We ran GW (G0W0 from r²SCAN) on wolframite-type iron(III) vanadate (space group P2/c, no. 13) and found that its theoretical least direct gap is 2.24 eV, its theoretical band gap with spin-orbit coupling is 2.14 eV, its quasiparticle weight at valence top is 0.70 and its quasiparticle weight at conduction bottom is 0.64. In experiments on FeVO4 (P-1), the optical gap is 2.1 eV. In experiments on FeVO4 (phase I, P-1), the band gap is 2.1 eV.

When CsPdRhF6 (space group Imma, no. 74) is calculated with HSE06 hybrid DFT, the theoretical least direct gap is 3.11 eV.

We ran HSE06 hybrid DFT on BS (space group P-3m1) and found that its theoretical least direct gap is 4.32 eV and its theoretical band gap with spin-orbit coupling is 3.03 eV. In experiments on BS (rhombohedral layered r-BS, R-3m), the band gap is 3.1 eV (powder, 300 K, UV-visible absorption spectroscopy).

We ran HSE06 hybrid DFT on BaIrH5 (space group Pna21) and found that its theoretical least direct gap is 3.79 eV, its theoretical band gap with spin-orbit coupling is 3.43 eV and its theoretical least direct gap with spin-orbit coupling is 3.58 eV.

When Ca2CrWO6 (space group P-1, no. 2) is calculated with HSE06 hybrid DFT, the theoretical least direct gap is 0.81 eV.

We ran HSE06 hybrid DFT on Rb2ZnSeS (space group P21/m, no. 11) and found that its theoretical least direct gap is 2.25 eV and its theoretical band gap with spin-orbit coupling is 2.25 eV.

We ran HSE06 hybrid DFT on Ba2CaMgAl2F14 (space group C2/c, no. 15) and found that its theoretical least direct gap is 9.75 eV and its theoretical band gap with spin-orbit coupling is 9.75 eV.

We ran HSE06 hybrid DFT on La3AuSiS7 (space group P63) and found that its theoretical least direct gap is 2.59 eV, its theoretical band gap with spin-orbit coupling is 2.47 eV and its theoretical least direct gap with spin-orbit coupling is 2.47 eV.

When KHg2SnBr8 (space group P-1) is calculated with HSE06 hybrid DFT, the theoretical least direct gap is 0.86 eV and the theoretical band gap with spin-orbit coupling is 0.82 eV.

We ran HSE06 hybrid DFT on Sr2YBiO6 (space group Fm-3m, no. 225) and found that its theoretical least direct gap is 4.06 eV, its theoretical band gap with spin-orbit coupling is 4.09 eV and its theoretical least direct gap with spin-orbit coupling is 4.09 eV.

We ran HSE06 hybrid DFT on MnCl2·2H2O (space group C2/m) and found that its theoretical least direct gap is 5.37 eV.

We ran HSE06 hybrid DFT on Sr2BeSi2O7 (space group P-421m) and found that its theoretical least direct gap is 7.00 eV and its theoretical band gap with spin-orbit coupling is 6.80 eV.

When BiCuO2 (space group P21/m, no. 11) is calculated with HSE06 hybrid DFT, the theoretical least direct gap is 2.22 eV, the theoretical band gap with spin-orbit coupling is 1.75 eV and the theoretical least direct gap with spin-orbit coupling is 2.14 eV.

We ran HSE06 hybrid DFT on MnCrV4O12 (space group P1, no. 1) and found that its theoretical least direct gap is 1.52 eV.

When K2PbUBr8 (space group P2/m, no. 10) is calculated with HSE06 hybrid DFT, the theoretical least direct gap is 2.58 eV.

We ran HSE06 hybrid DFT on NaTlSn2F6 (space group R3, no. 146) and found that its theoretical least direct gap is 4.56 eV, its theoretical band gap with spin-orbit coupling is 3.92 eV and its theoretical least direct gap with spin-orbit coupling is 4.34 eV.

When MnScInS3 (space group Cmcm, no. 63) is calculated with HSE06 hybrid DFT, the theoretical least direct gap is 2.02 eV.

When V2O3F3 (space group P1) is calculated with HSE06 hybrid DFT, the theoretical least direct gap is 2.82 eV.

When NaLi2Np3Se6 (space group C2/m, no. 12) is calculated with HSE06 hybrid DFT, the theoretical least direct gap is 1.47 eV.

When SrYAuSe3 (space group Cmcm, no. 63) is calculated with r²SCAN+rVV10, the theoretical least direct gap is 1.55 eV and the theoretical band gap with spin-orbit coupling is 1.48 eV.

When LaPtSb (space group F-43m, no. 216) is calculated with HSE06 hybrid DFT, the theoretical least direct gap is 0.88 eV, the theoretical band gap with spin-orbit coupling is 0.66 eV and the theoretical least direct gap with spin-orbit coupling is 0.66 eV.

When trilead diarsenate (Pb3(AsO4)2) (space group R-3m, no. 166) is calculated with r2SCAN meta-GGA, the theoretical least direct gap is 3.64 eV and the theoretical band gap with spin-orbit coupling is 3.13 eV.

We ran HSE06 hybrid DFT on Tl2Cd3F8 (space group C2/m, no. 12) and found that its theoretical least direct gap is 4.40 eV, its theoretical band gap with spin-orbit coupling is 4.25 eV and its theoretical least direct gap with spin-orbit coupling is 4.34 eV.

When BaSr2CdBr8 (space group P2/m, no. 10) is calculated with HSE06 hybrid DFT, the theoretical least direct gap is 4.40 eV and the theoretical band gap with spin-orbit coupling is 4.31 eV.

We ran r²SCAN+rVV10 on Tl8SI3Cl3 (space group R-3m, no. 166) and found that its theoretical least direct gap is 1.66 eV and its theoretical band gap with spin-orbit coupling is 1.44 eV.

When BaBeSiO4 (space group Cm, no. 8) is calculated with HSE06 hybrid DFT, the theoretical least direct gap is 6.38 eV and the theoretical band gap with spin-orbit coupling is 6.33 eV.

When Cm2SnS5 (space group Pbam, no. 55) is calculated with HSE06 hybrid DFT, the theoretical least direct gap is 0.85 eV and the theoretical band gap with spin-orbit coupling is 0.79 eV.

We ran HSE06 hybrid DFT on Ni3TiSn2(PO4)6 (space group R3, no. 146) and found that its theoretical least direct gap is 3.61 eV and its theoretical band gap with spin-orbit coupling is 3.53 eV.

We ran HSE06 hybrid DFT on C12H12Cl4N2Pd (space group P-1, no. 2) and found that its theoretical least direct gap is 2.38 eV and its theoretical band gap with spin-orbit coupling is 2.27 eV.

We ran HSE06 hybrid DFT on SrN2I2 (space group C2/m, no. 12) and found that its theoretical least direct gap is 5.63 eV, its theoretical band gap with spin-orbit coupling is 4.83 eV and its theoretical least direct gap with spin-orbit coupling is 5.35 eV.

When Rh3TeBr7 (space group P3m1, no. 156) is calculated with HSE06 hybrid DFT, the theoretical least direct gap is 2.19 eV, the theoretical band gap with spin-orbit coupling is 2.06 eV and the theoretical least direct gap with spin-orbit coupling is 2.12 eV.

We ran HSE06 hybrid DFT on CePS4 (space group I41/acd) and found that its theoretical least direct gap is 3.48 eV.